Task: estimate the OFR2 result for B2Ir3U (P6/mmm) (+0.5% uniaxial strain along [0001]).
Answer: net moment 0.33 μB/atom

Measurements on GdRu2Si2 (I4/mmm) find a saturation moment per atom of 1.4 μB (ThCr2Si2-type tetragonal, forced ferromagnetic, single crystal, 5 K, magnetization).
Q: What does PBEsol give for GdRu2Si2 (I4/mmm)?
A: The net moment is 1.42 μB/atom.

Q: What does r2SCAN give for Mn4FeRu3Ni4In4 (P-43m)?
A: The net moment is 1.23 μB/atom.

Task: estimate the rVV10 result for Fe3SiTe2 (P63/mmc).
Answer: net moment 0.97 μB/atom

Task: estimate the r2SCAN result for Se7Sr3V2 (I4/mmm).
Answer: net moment 0.19 μB/atom

Q: What does PBEsol give for Ce3Pt4Ge2Si2 (Immm) (at 6 GPa)?
A: The net moment is 0.00 μB/atom.

Task: estimate the HSE06 result for Co4NiS8V (R3m) (+3% biaxial strain in the (0001) plane, other dimensions held) (remark: doubtful).
Answer: net moment 0.21 μB/atom

Task: estimate the PBEsol+D3(BJ)-ATM result for AgGaU (P63/mmc).
Answer: net moment 0.90 μB/atom

Q: What does LDA give for FeGaTi (I4mm)?
A: The net moment is 0.31 μB/atom.

Q: What does MN15-L give for MoPt3 (Pm-3m)?
A: The net moment is 0.54 μB/atom.

Task: estimate the PBEsol result for Mn2O3 (R-3) (-2% biaxial strain in the (0001) plane).
Answer: net moment 1.51 μB/atom

Task: estimate the LC-ωPBE result for Cl2CuH4O4Pb2 (P4mm).
Answer: net moment 0.08 μB/atom

Task: estimate the r2SCAN result for Co4Fe4MnPt3 (Pmmm).
Answer: net moment 2.03 μB/atom

Q: What does PBEsol give for CoErIr4 (Cmmm) (at 10 GPa)?
A: The net moment is 0.44 μB/atom.

As measured, AsCr (zincblende, F-43m) has a saturation moment per atom of 1.5 μB (film, 300 K, epitaxial on GaAs(001), field in plane, SQUID magnetometry).
Q: What does r2SCAN give for AsCr (I41md) (on the lattice of VAs)?
A: The net moment is 1.48 μB/atom.

Q: What does r2SCAN give for Al5CoPt4 (P4/mmm) (+3% shear strain between [001] and [100])?
A: The net moment is 0.09 μB/atom.

Q: What does r2SCAN give for HgMn3S2Se2 (R3m)?
A: The net moment is 1.88 μB/atom.

Q: What does PBEsol give for CrLaO4 (C2/c) (on the lattice of LaMoO4)?
A: The net moment is 0.17 μB/atom.

Q: What does r2SCAN give for BFe2Ni (I-4) (+1% uniaxial strain along [001])?
A: The net moment is 1.39 μB/atom.

Q: What does SOGGA give for La2FePdGe4 (Amm2) (spins alternating (100) planes)?
A: The net moment is 0.00 μB/atom.

Q: What does HSE06 give for C2LiNiO6 (R-3)?
A: The net moment is 0.10 μB/atom.

Task: estimate the PBEsol result for AuFe2Ta3 (P4/mmm) (on the lattice of Zr3Fe2Au).
Answer: net moment 0.36 μB/atom

Task: estimate the vdW-DF2 result for MnOSr3 (Pm-3m).
Answer: net moment 0.79 μB/atom

Q: What does r2SCAN+SOC give for CoIr (Pm-3m) (remark: not the ground state)?
A: The net moment is 1.64 μB/atom.

Task: estimate the HSEsol result for LuCr2AlO6 (R3) (on the lattice of ScCr2AlO6).
Answer: net moment 0.60 μB/atom

Q: What does rSCAN give for FeRh3Al2 (P4/mmm) (-2.4% biaxial strain in the (001) plane, other dimensions held)?
A: The net moment is 0.73 μB/atom.

Q: What does HSE12s give for FeIr2Zn (R-3m) (spins up-up-down-down)?
A: The net moment is 0.00 μB/atom.

Task: estimate the HSE06 result for Mg2CuHg3O6 (C2/m).
Answer: net moment 0.08 μB/atom

Task: estimate the LDA result for BaMn4O8Sr (P-31m).
Answer: net moment 1.14 μB/atom

Task: estimate the r2SCAN result for Co2NiCu3Sn2 (Pm) (-1% uniaxial strain along [001]).
Answer: net moment 0.36 μB/atom

Q: What does PBEsol give for GaVZn (P63/mmc) (at 1.5 GPa)?
A: The net moment is 0.34 μB/atom.

Q: What does PBEsol give for FeGeNa2S4 (C2) (spins parallel)?
A: The net moment is 0.50 μB/atom.